Calculated properties

We ran r2SCAN0 on Ba2CaSe3 [P-3m1] (on the lattice of Ba2CaTe3) and found that its calculated energy band gap is 4.0 eV. When In4BiSb2Se [I-42m] is calculated with r2SCAN+SOC, the calculated energy band gap is 0.0 eV. We ran TM on orthorhombic ordered Ga0.2Al0.8N [Immm, No. 71] (uniaxial strain ∥ [010]: -3%) and found that its calculated energy band gap is 3.5 eV. When TaTi5C3 [P31m] is calculated with HSEsol, the calculated energy band gap is 0.0 eV. When tetragonal ordered Sr0.5Ca1.5Cu [P4mm, No. 99] is calculated with HSE, the calculated energy band gap is 0.0 eV. When YTiP2 [R-3m] is calculated with PBEsol+DMFT, the calculated energy band gap is 0.0 eV. We ran DD-r2SCANH on monoclinic Ba2Ca2IBr7 [Cm, No. 8] and found that its calculated energy band gap is 6.4 eV. We ran mBEEF on LuPtP [P-6m2] (on the lattice of YPtP) and found that its calculated energy band gap is 0.0 eV. We ran HSE on monoclinic strontium carbide [C2/m, No. 12] and found that its calculated energy band gap is 3.7 eV. We ran HSE on monoclinic ordered Sn0.25Ge0.75S [Pm, No. 6] ((001) biaxial strain, ε = +2.4%) and found that its calculated energy band gap is 1.7 eV. Measurements on Sn0.25Ge0.75S (Pnma) find a band gap of 1.4 eV (nanostructure, diffuse reflectance). When tetragonal Rb2Mg2AsSb [P4mm, No. 99] is calculated with HSE, the calculated energy band gap is 1.7 eV. When hexagonal Y2S [P63mc, No. 186] is calculated with HSE, the calculated energy band gap is 0.0 eV. When triclinic GaAsSSe3 [P1, No. 1] is calculated with evGW0@r2SCAN, the calculated energy band gap is 1.8 eV. When hexagonal dinickel boride [P-62m, No. 189] is calculated with HISS, the calculated energy band gap is 0.0 eV. Experimentally, Ni2B (I4/mcm) has a band gap of 0 eV (metallic, no gap). When orthorhombic barium thiosilicate [Ama2, No. 40] is calculated with DD-RSH-CAM, the calculated energy band gap is 4.9 eV. We ran DD-RSH-CAM on monoclinic Cs4AuCuAs2 [C2/m, No. 12] and found that its calculated energy band gap is 2.0 eV.